At the HSE06@PBE level, SiO₂ [P6₄22] (+1.5% [11̄00] uniaxial strain) shows a computed band gap of 7.42 eV. In the lab, unstrained SiO2 (phase not stated) shows a band gap of 9.0 eV (300 K). According to HSE06+D3(BJ)-ATM, tetragonal SrTiO3 [I4/mcm] (-1% uniaxial strain along [001]) has a computed band gap of 3.46 eV. In experiments on unstrained SrTiO3 (perovskite, I4/mcm), the band gap is 3.26 eV (single crystal, 3 K, optical absorption). According to DFT (LDA), SnGeSi₄ [P1̄] (-1.5% [010] uniaxial strain) has a computed band gap of 0.36 eV. According to GW (G₀W₀@PBE), SnSiO₄ [Cmmm] (ε_biax = +0.5% in the (001) plane) has a computed band gap of 4.04 eV.